When InCdTlCl6 in P312 (on the lattice of TlHgInCl6) is calculated with GGA-PBEsol, the lowest optical phonon at the zone centre (negative if imaginary) is 32.80 cm⁻¹.
When CdBaSe2 in P63/mmc is calculated with SG4, the shear modulus (Hill average) is 18.05 GPa, the Young's modulus (Hill average) is 48.48 GPa, the elastic constant C11 is 72.14 GPa, the elastic constant C12 is 43.85 GPa and the elastic constant C13 is 36.54 GPa.
We ran HSE on AuRb2Cl in R3m and found that its computed smallest direct gap is 3.441 eV.
When GaCuPdTi in F-43m is calculated with HSE, the lowest optical phonon at the zone centre (negative if imaginary) is 121.5 cm⁻¹.
When Mo4Al3 in P6/mmm is calculated with PET-MAD-S 1.6 (machine-learned potential), the formation energy is -0.13 eV per atom.
When BiBa2I in R-3m is calculated with SG4, the mean electron effective mass is 0.35 electron masses.
When CdPb2SeTe2 in I-4m2 is calculated with r²SCAN, the volume is 40.9 Å³ per atom.
We ran HSE on GaV3C2 in P63/mmc and found that its volume is 10.6 Å³ per atom.
When Ta2NbCN2 in Pm is calculated with HSE, the density of states within about 0.2 eV of the Fermi level is 0.166 states/eV per atom.
When Te2SeSO8 in Cm is calculated with GGA-PBEsol, the volume is 15.2 Å³ per atom.
When kotulskite (PdTe) in P63/mmc (+1% biaxial strain in the (0001) plane) is calculated with r²SCAN, the lowest optical phonon at the zone centre (negative if imaginary) is 64.17 cm⁻¹.
We ran r²SCAN on Ca4H5F3 in P-43m and found that its longitudinal speed of sound in a polycrystal is 6.967 km/s, its transverse speed of sound in a polycrystal is 4.072 km/s and its elastic Debye temperature is 566.6 K.
When Ti3HfSi2C6 in P3m1 is calculated with DFT-LDA (remark: doubtful: it includes the strain energy of another functional's geometry), the formation energy is -0.07 eV per atom.
When ZnN6 in C2 is calculated with GGA-PBEsol, the elastic Debye temperature is 236.8 K.
When Ti4V2CN5 in P3m1 is calculated with GGA-PBEsol, the density of states within about 0.4 eV of the Fermi level is 0.431 states/eV per atom, the shear modulus (Hill average) is 166.8 GPa, the Young's modulus (Hill average) is 422.6 GPa, the elastic constant C11 is 567.0 GPa, the elastic constant C12 is 178.3 GPa and the elastic constant C13 is 139.3 GPa.
When SiO2 (P3121) is measured, the volume is 12.56 Å³/atom (diffraction). We ran rigid-ion Morse (force field) on SiO2 (silica) in Ama2 (remark: doubtful) and found that its volume is 17.0 Å³ per atom.
In experiments on AlP (F-43m), the smallest direct gap is 3.62 eV. When AlP (aluminum phosphide) in P42/mnm is calculated with RS-DDH, the computed smallest direct gap is 2.678 eV.
We ran WC on NaCs2AsCl6 in Fm-3m and found that its computed band gap is 2.97 eV.
When RhMnCaP2 in I-4m2 (+1% uniaxial strain along [100]) is calculated with HSE (remark: without LO-TO splitting), the highest zone-center phonon frequency is 404 cm⁻¹.
When In2Al5As4P3 in R3m (+1% biaxial strain in the (0001) plane, other dimensions held) is calculated with r²SCAN, the mean distance to the nearest neighbour is 2.459 Å, the shortest distance from In to its first shell of neighbours is 2.529 Å and the longest distance from In to its first shell of neighbours is 2.574 Å.
When PdPt3V2 in Pmm2 is calculated with r²SCAN, the density of states within about 0.4 eV of the Fermi level is 0.697 states/eV per atom.
We ran HSE on VIrGe in F-43m and found that its computed smallest direct gap is 1.934 eV, its hole mass (harmonic mean over directions) is 0.702 m_e, its shear modulus (Hill average) is 81.08 GPa, its Young's modulus (Hill average) is 216.0 GPa, its elastic constant C11 is 296.8 GPa and its elastic constant C12 is 172.8 GPa.
In experiments on TiCu (P4/mmm), the volume is 14.08 Å³/atom (diffraction). We ran GGA-PBEsol on TiCu in Pmma (remark: doubtful: it relaxed to a cell whose proportions differ from the given one's by over 8%) and found that its volume is 13.7 Å³ per atom.
When MoP (molybdenum phosphide) in Cmcm is calculated with GGA-PBEsol, the lowest optical phonon at the zone centre (negative if imaginary) is 96.06 cm⁻¹.